DFT results

Within DFT-r2SCAN, Al [Fm-3m] (+1% uniaxial strain along [110], other dimensions held) is found to have a room-temperature resistivity of 2.2 μΩ-cm. When unstrained Al (Fm-3m) is measured, the resistivity is 2.8 μΩ cm (bulk value).

InAuPdSn [P3m1] was studied in DFT-r2SCAN, where its room-temperature resistivity equals 14.4 μΩ-cm.

Within DFT-r2SCAN, B32 NaIn (+1.2% biaxial strain in the (001) plane) is found to have a room-temperature resistivity of 26.9 μΩ-cm.

CsCl-type YZn (+1% biaxial strain in the (001) plane) was studied in DFT-PBEsol, where its room-temperature resistivity equals 65.4 μΩ-cm. In the lab, unstrained YZn (β' (ordered beta-brass type), Pm-3m) shows a resistivity of 30 μΩ cm (single crystal, 298 K, approximate value).

intermetallic TaW [P4/nmm] was studied in DFT-PBEsol, where its room-temperature resistivity equals 5.1 μΩ-cm.

Within DFT-PBEsol, gamma-TiAl (-0.8% uniaxial strain along [110]) is found to have a room-temperature resistivity of 19.9 μΩ-cm. Measurements on unstrained TiAl (phase not stated) find a resistivity of 48.5 μΩ cm (fused sample).

Within DFT-r2SCAN, β-brass (CuZn) (at 12 GPa) is found to have a room-temperature resistivity of 3.0 μΩ-cm. Experimentally, CuZn (Pm-3m) at ambient pressure has a resistivity of 5 μΩ cm.

CsCl-type MgAu was studied in DFT-r2SCAN, where its room-temperature resistivity equals 5.8 μΩ-cm.

Within DFT-r2SCAN, hR3-CaSi2 (remark: doubtful) is found to have a room-temperature resistivity of 42.7 μΩ-cm. As measured, CaSi2 (R-3m) has a resistivity of 33.2 μΩ cm (3-layer polytype, polycrystal, 273 K).

Within DFT-PBEsol, rock-salt ScS (+1% biaxial strain in the (111) plane) is found to have a room-temperature resistivity of 30.4 μΩ-cm. As measured, unstrained ScS (Fm-3m) has a resistivity of 20 μΩ cm (300 K).

Within DFT-PBEsol, L12 LuAl3 [Pm-3m] is found to have a room-temperature resistivity of 7.4 μΩ-cm.

TaNbN (tantalum niobium nitride) [P4/nmm] was studied in DFT-PBEsol, where its room-temperature resistivity equals 25.7 μΩ-cm.

Within DFT-r2SCAN, H-phase Ti2AlC (+1.5% biaxial strain in the (0001) plane) is found to have a room-temperature resistivity of 11.9 μΩ-cm. In the lab, unstrained Ti2AlC (211 MAX phase, P63/mmc) shows a resistivity of 36 μΩ cm (300 K).

Within DFT-PBEsol, CsCl-type CaPd [Pm-3m] is found to have a room-temperature resistivity of 7.5 μΩ-cm.

Within DFT-PBEsol, TaNbN2 [P-3m1] is found to have a room-temperature resistivity of 18.7 μΩ-cm.

intermetallic RhPtNiAl3 [P4mm] was studied in DFT-r2SCAN, where its room-temperature resistivity equals 13.0 μΩ-cm.

AlNbCP [P3m1] was studied in DFT-PBEsol, where its room-temperature resistivity equals 24.5 μΩ-cm.

Y2C (yttrium carbide) [R-3m] (-1.5% uniaxial strain along [0001]) was studied in DFT-PBEsol, where its room-temperature resistivity equals 53.7 μΩ-cm. In the lab, unstrained Y2C (R-3m) shows a resistivity of 446 μΩ cm (293 K).

fcc Cu (+1.5% biaxial strain in the (001) plane) was studied in DFT-r2SCAN, where its room-temperature resistivity equals 1.7 μΩ-cm. As measured, unstrained Cu (fcc, Fm-3m) has a resistivity of 1.67 μΩ cm (293 K).

Pd [Fm-3m] was studied in DFT-r2SCAN, where its room-temperature resistivity equals 9.7 μΩ-cm. Measurements on it find a resistivity of 10.8 μΩ cm (fcc, 273 K).

intermetallic Zr2Ni [I4/mcm] (at 1.5 GPa) was studied in DFT-PBEsol, where its room-temperature resistivity equals 63.3 μΩ-cm.

Within DFT-PBEsol, intermetallic TiW2Al [P4/mmm] is found to have a room-temperature resistivity of 17.6 μΩ-cm.

Within DFT-PBEsol, intermetallic CuAl2 [P-3m1] is found to have a room-temperature resistivity of 5.5 μΩ-cm. Experiment gives CuAl2 (body-centered tetragonal, I4/mcm) a resistivity of 8 μΩ cm.

Within DFT-r2SCAN, D022 TaAl3 (remark: doubtful) is found to have a room-temperature resistivity of 23.0 μΩ-cm. Experiment gives it a resistivity of 141.9 μΩ cm.